In experiments on NiY (Pnma), the volume is 20.34 Å³/atom (diffraction).
Task: estimate the DFT-r2SCAN result for FeB-type NiY.
Answer: cell volume per atom 20 A^3/atom

Q: What does DFT-r2SCAN give for BaSr3Ti4O12 in I4mm?
A: The cell volume per atom is 12 A^3/atom.

Q: What does r²SCAN+rVV10 give for Tl2Mg2S5 in P-3m1?
A: The cell volume per atom is 23 A^3/atom.

Q: What does r²SCAN+rVV10 give for Li3Ga14 in R3m?
A: The cell volume per atom is 20 A^3/atom.

Task: estimate the r²SCAN+U result for Li2VO3 in Cmcm.
Answer: cell volume per atom 10 A^3/atom

Task: estimate the r²SCAN+rVV10 result for ZnLa$_{2}$Sb$_{4}$ in P$\bar{4}$m2.
Answer: cell volume per atom 28 A^3/atom

Task: estimate the DFT-r2SCAN result for VPd6Cd in P4/mmm.
Answer: cell volume per atom 15 A^3/atom

Q: What does r²SCAN+rVV10 give for InAu$_{3}$Ca$_{3}$ in Pnma?
A: The cell volume per atom is 24 A^3/atom.

Q: What does DFT-r2SCAN give for Ti$_{2}$Ge in I4/mcm?
A: The cell volume per atom is 16 A^3/atom.

Task: estimate the DFT-r2SCAN result for TaTiSi in Fmmm.
Answer: cell volume per atom 16 A^3/atom

Experiment gives (NH4)2C4O6N8·2H2O (P-1) a volume of 9.45 Å³/atom (173 K, diffraction).
Task: estimate the r²SCAN+rVV10 result for (NH$_{4}$)$_{2}$C$_{4}$O$_{6}$N$_{8}$·2H$_{2}$O in P$\bar{1}$.
Answer: cell volume per atom 9 A^3/atom

Q: What does DFT-r2SCAN give for ScRa$_{5}$O$_{6}$ in C2/m?
A: The cell volume per atom is 20 A^3/atom.

Task: estimate the DFT-HSE06 result for NbScO$_{4}$ in C2/c.
Answer: cell volume per atom 11 A^3/atom

Q: What does DFT-r2SCAN give for TiAcGe$_{3}$ in P6$_{3}$/mmc?
A: The cell volume per atom is 21 A^3/atom.

Task: estimate the DFT-r2SCAN result for BeSr$_{2}$O$_{3}$ in Cmce.
Answer: cell volume per atom 13 A^3/atom

Task: estimate the DFT-r2SCAN result for CuPN$_{2}$ in I$\bar{4}$2d.
Answer: cell volume per atom 10 A^3/atom

Q: What does OFR2 give for Ru$_{3}$Mn in P6$_{3}$/mmc?
A: The cell volume per atom is 13 A^3/atom.

Q: What does DFT-r2SCAN give for tetragonal CdCu$_{2}$GeSe$_{4}$?
A: The cell volume per atom is 23 A^3/atom.

As measured, CsEr2Ag3Te5 (Cmcm) has a volume of 30.75 Å³/atom (293 K, diffraction).
Task: estimate the r²SCAN+rVV10 result for CsEr2Ag3Te5 in Cmcm.
Answer: cell volume per atom 31 A^3/atom

Task: estimate the r²SCAN+rVV10 result for Y$_{11}$La$_{4}$S$_{22}$ in C2/m.
Answer: cell volume per atom 24 A^3/atom

Q: What does DFT-r2SCAN give for Au$_{4}$Pd$_{2}$La in I4/mmm?
A: The cell volume per atom is 19 A^3/atom.

Task: estimate the DFT-r2SCAN result for TaY$_{6}$O$_{12}$ in R$\bar{3}$.
Answer: cell volume per atom 14 A^3/atom

Task: estimate the DFT-r2SCAN result for SnRh$_{4}$Sb in Pmc2$_{1}$.
Answer: cell volume per atom 16 A^3/atom

Q: What does revTPSS give for ScTi2Al5 in I4/mmm?
A: The cell volume per atom is 17 A^3/atom.